{"formula": "wurtzite zinc(II) oxide", "case": "(101̄0) facet, 8.5 Å thin film", "experiment": "ionisation energy 8 eV ((10-10) face)", "xc": "PBEsol+D3", "valence band maximum below the vacuum level [eV]": 5.9}
{"formula": "Ge₂Si₃", "sg": "C2/m", "case": "(001) facet, 5.3 Å film with H-terminated surfaces", "xc": "DFT (PBEsol)", "valence band maximum below the vacuum level [eV]": 5.4}
{"formula": "corundum-type indium(III) sulfide", "case": "(0001) facet, 5.9 Å thin film", "xc": "DFT (PBEsol)", "valence band maximum below the vacuum level [eV]": 5.9}
{"formula": "NiBr2", "sg": "R-3m", "case": "sheet, 1 layer", "xc": "DFT (LDA)", "valence band maximum below the vacuum level [eV]": 6.1}
{"formula": "Pb₆S₅Se", "sg": "P3̄m1", "case": "(101̄0) facet, 3.7 Å thin film", "xc": "HSE06@PBE", "valence band maximum below the vacuum level [eV]": 5.0}
{"formula": "antifluorite sodium selenide", "case": "(110) facet, 14.5 Å thin film", "xc": "MS2", "valence band maximum below the vacuum level [eV]": 4.7}
{"formula": "HfTiSiGeTe₈", "case": "sheet", "xc": "DFT (r2SCAN)", "remark": "doubtful", "valence band maximum below the vacuum level [eV]": 4.9}
{"formula": "In₂PAs", "sg": "P2₁3", "case": "(001) facet, 3.7 Å thin film", "xc": "hybrid DFT (HSE06)", "valence band maximum below the vacuum level [eV]": 5.8}
{"formula": "galena (PbS)", "sg": "Fm-3m", "case": "(110) surface, 4.2 Å film", "experiment": "PbS (Fm-3m): ionisation energy 5 eV (photoemission threshold)", "xc": "WC", "valence band maximum below the vacuum level [eV]": 4.7}
{"formula": "cadmium zinc sulfide (Cd₃Zn₂S₅)", "sg": "Cm", "case": "(010) facet, 4.0 Å thin film", "xc": "r²SCAN+D3(BJ)", "valence band maximum below the vacuum level [eV]": 6.3}
{"formula": "LaYGeI₂", "sg": "R3m", "case": "sheet, 1 ML", "xc": "DFT (PBEsol)", "remark": "doubtful", "valence band maximum below the vacuum level [eV]": 4.9}
{"formula": "WMoS₂Te₂", "sg": "Cm", "case": "sheet, 1 ML", "xc": "rev-vdW-DF2", "valence band maximum below the vacuum level [eV]": 5.3}
{"formula": "chalcopyrite copper gallium selenide", "case": "(110) facet, 6.0 Å thin film", "xc": "DFT (PBE)", "valence band maximum below the vacuum level [eV]": 5.3}
{"formula": "indium gallium aluminum arsenide (InGaAlAs₃)", "sg": "Imm2", "case": "(010) facet, 6.2 Å thin film", "xc": "HSE06@PBE", "valence band maximum below the vacuum level [eV]": 5.4}
{"formula": "vacancy-ordered double perovskite cesium hexaiodostannate", "case": "(111) facet, 20.0 Å thin film", "experiment": "Cs2SnI6 (Fm-3m): ionisation energy 5.94 eV (powder, 300 K, UPS)", "xc": "DFT (PBEsol)", "valence band maximum below the vacuum level [eV]": 5.6}
{"formula": "α-quartz SiO2", "sg": "P3221", "case": "(0001) surface, 12.7 Å film", "experiment": "SiO2 (amorphous): ionisation energy 9.4 eV", "xc": "DFT (r2SCAN)", "valence band maximum below the vacuum level [eV]": 8.7}
{"formula": "aluminum antimonide", "sg": "F4̄3m", "case": "(110) facet, 6.6 Å thin film", "experiment": "ionisation energy 5.22 eV (single crystal, (110) face, 2e+17 carriers per cm³, 300 K, p-type, photoemission threshold)", "xc": "DFT (PBE)", "valence band maximum below the vacuum level [eV]": 4.9}
{"formula": "orthorhombic ZnSb", "sg": "Pbca", "case": "(001) surface, 12.3 Å film", "xc": "DFT (PBE)", "valence band maximum below the vacuum level [eV]": 4.5}
{"formula": "Ga2O3", "case": "(100) film, about 12 Å thick", "xc": "DFT (r2SCAN)", "valence band maximum below the vacuum level [eV]": 7.3}
{"formula": "strontium hafnium tin oxide (Sr₂HfSnO₆)", "sg": "I4/m", "case": "(100) facet, 11.4 Å thin film", "xc": "revPBE", "valence band maximum below the vacuum level [eV]": 5.6}
{"formula": "wurtzite aluminum nitride", "sg": "P6₃mc", "case": "(101̄0) facet, 13.5 Å thin film", "experiment": "AlN (P63mc): ionisation energy 9.5 eV (air-exposed epitaxial film, unchanged after sputter and anneal, synchrotron ARUPS)", "xc": "PBE+D3", "valence band maximum below the vacuum level [eV]": 5.6}
{"formula": "tin germanide (SnGe₃)", "sg": "R3m", "case": "(112̄0) facet, 8.3 Å film with H-terminated surfaces", "xc": "DFT (PBEsol)", "valence band maximum below the vacuum level [eV]": 4.5}
{"formula": "indium(III) nitride", "case": "(10-10) film, about 12 Å thick, with scandium in place of the outermost indium", "xc": "DFT (PBEsol)", "valence band maximum below the vacuum level [eV]": 3.6}
{"formula": "zirconium dioxide", "sg": "P4₂/nmc", "case": "(100) facet, 7.2 Å thin film", "xc": "DFT (PBE)", "valence band maximum below the vacuum level [eV]": 5.8}